| compound | symmetry | case | method | remark | result | experiment |
|---|---|---|---|---|---|---|
| ordered Zn<sub>0.5</sub>Cd<sub>0.5</sub>Se | No. 65 | - | r2SCAN0 | - | computed band gap 2.89 eV | Zn0.5Cd0.5Se (alloy, F-43m): band gap = 2.1 eV (experimental value quoted from Adachi's 2009 compilation) |
| L12 FePd3 | Pm-3m | at 10 GPa | r2SCAN+SOC | - | net moment 1.10 μB per atom | FePd3 (Pm-3m) at ambient pressure: saturation moment per atom = 1.1 μB (magnetic induction) |
| MgZnPb<sub>2</sub>Br<sub>8</sub> | No. 12 | under uniaxial strain of -1.5% in the [010] direction | r2SCAN+D3(BJ) | - | lattice constant a 12.59 Å; lattice constant b 7.864 Å; lattice constant c 9.440 Å; density 5.215 g/cm³; mean distance to the nearest neighbour 2.724 Å; shortest distance from Mg to its first shell of neighbours 2.701 Å | - |
| blue gold (AuIn<sub>2</sub>) | - | - | r2SCAN meta-GGA | - | density of states within about 0.2 eV of the Fermi level 0.331 states/eV per atom; mean Fermi velocity 12.17 10⁵ m/s; Drude plasma energy (mean over directions) 7.532 eV; resistivity times mean free path, ρλ (mean over directions) 11.16 10⁻¹⁶ Ω m² | - |
| Zr<sub>6</sub>PtCu | No. 200 | - | MACE-MPA-0 (machine-learned potential) | - | energy of formation -0.27 eV per atom | - |
| YCuSnSe<sub>2</sub>S | No. 9 | - | DFT (PBEsol) | - | lowest optical phonon at the zone centre (negative if imaginary) 35.00 cm⁻¹ | - |
| SnGe<sub>4</sub>Pb<sub>7</sub> | No. 156 | - | HSE06 hybrid DFT | - | computed band gap 0.00 eV | - |
| MgHgZnS<sub>3</sub> | No. 44 | - | r2SCAN+D3(BJ)-ATM | - | lowest optical phonon at the zone centre (negative if imaginary) 33.12 cm⁻¹; mean electronic relative permittivity 5.575; long-wavelength refractive index (mean over directions) 2.361 | - |
| beta-Si<sub>3</sub>N<sub>4</sub> | - | +1.5% biaxial strain in (0001), no Poisson relaxation | TM | - | energy relative to the unstrained cell 8.442 meV/atom; mean in-plane stress, positive in tension 8.757 GPa | - |
| BaNiBr6 | R-3m | - | HSE06 hybrid DFT | - | shear modulus (Hill average) 5.35 GPa; Young's modulus (Hill average) 13.65 GPa; elastic constant C11 8.69 GPa; elastic constant C12 4.73 GPa; elastic constant C13 10.47 GPa; elastic constant C33 56.52 GPa | - |
| LiSb<sub>3</sub>O<sub>4</sub>Cl<sub>2</sub> | No. 38 | biaxially strained by +3% in the (100) plane | r2SCAN+rVV10 | - | volume 17.1 Å³ per atom | - |
| TiMoSb | No. 107 | - | DFT (PBEsol) | - | resistivity times mean free path, ρλ (mean over directions) 9.665 10⁻¹⁶ Ω m²; resistivity times mean free path, ρλ (in the basal plane) 13.43 10⁻¹⁶ Ω m²; resistivity times mean free path, ρλ (along c) 6.191 10⁻¹⁶ Ω m²; Poisson's ratio (Hill average) 0.304; longitudinal speed of sound in a polycrystal 5.581 km/s; transverse speed of sound in a polycrystal 2.960 km/s | - |
| SrNi<sub>2</sub>F<sub>6</sub> | No. 162 | - | DFT (PBEsol) | - | lowest optical phonon at the zone centre (negative if imaginary) 102.9 cm⁻¹ | - |
| W<sub>2</sub>TiSiC<sub>4</sub> | No. 156 | biaxially strained by +2% in the (0001) plane | HSE06 hybrid DFT | - | lowest optical phonon at the zone centre (negative if imaginary) 49.29 cm⁻¹ | - |
| Ba2SeH2 | I4/mmm | +0.5% biaxial strain in the (100) plane | HISS | - | computed band gap 3.24 eV | - |
| Zn4LaCd | P4/mmm | - | SCAN | - | computed band gap 0.00 eV | - |
| CdTi | No. 187 | - | DFT (PBEsol) | - | resistivity at 300 K 67.1 μΩ cm | - |
| KBO<sub>2</sub> | No. 122 | - | r2SCAN meta-GGA | - | mean electron mass 0.49 electron masses | - |
| MgSc<sub>2</sub>SnN<sub>4</sub> | No. 121 | - | PET-OMat-S (machine-learned potential) | - | bulk modulus 124 GPa | - |
| PoAlGaSe<sub>4</sub> | No. 82 | - | DFT (PBEsol) | without LO-TO splitting | top optical phonon 372 cm⁻¹ | - |
| CsRb2As | Fm-3m | - | r2SCAN meta-GGA | - | energy of formation -0.40 eV per atom | - |
| MnCu<sub>2</sub>Ga | No. 225 | - | r2SCAN meta-GGA | without LO-TO splitting | top optical phonon 228 cm⁻¹ | - |
| TaRuAgCu | No. 47 | - | DFT (PBEsol) | - | energy of formation 0.11 eV per atom | - |
| Al3NAs2 | I-4m2 | - | DFT (PBEsol) | - | volume 17.6 Å³ per atom | - |
| Ba<sub>2</sub>ZnH<sub>6</sub> | No. 164 | biaxially strained by -1.2% in the (0001) plane | optB88-vdW | - | computed smallest direct gap 1.921 eV | - |
| Pt5Au | P4/mmm | - | EAM (force field) | - | lowest optical phonon at the zone centre (negative if imaginary) 42.45 cm⁻¹ | - |
| LaPtTe | No. 187 | - | rev-vdW-DF2 | - | elastic Debye temperature 210.8 K | - |
| MoMn<sub>2</sub>Al | No. 225 | - | MACE-MPA-0 (machine-learned potential) | without LO-TO splitting | top optical phonon 348 cm⁻¹ | - |
| KRbLaAsSe<sub>4</sub> | No. 10 | - | r2SCAN meta-GGA | - | volume 30.7 Å³ per atom | - |
| NaLiGa<sub>2</sub>S<sub>4</sub> | No. 82 | - | r2SCAN meta-GGA | without LO-TO splitting | top optical phonon 365 cm⁻¹ | - |
| TiW6 | R-3m | - | vdW-DF2 | - | density of states within about 0.2 eV of the Fermi level 0.447 states/eV per atom | - |
| pyrochlore Lu2V2O7 | Fd-3m | -1.2% uniaxial strain along [110] | r2SCAN meta-GGA | - | volume 11.0 Å³ per atom | - |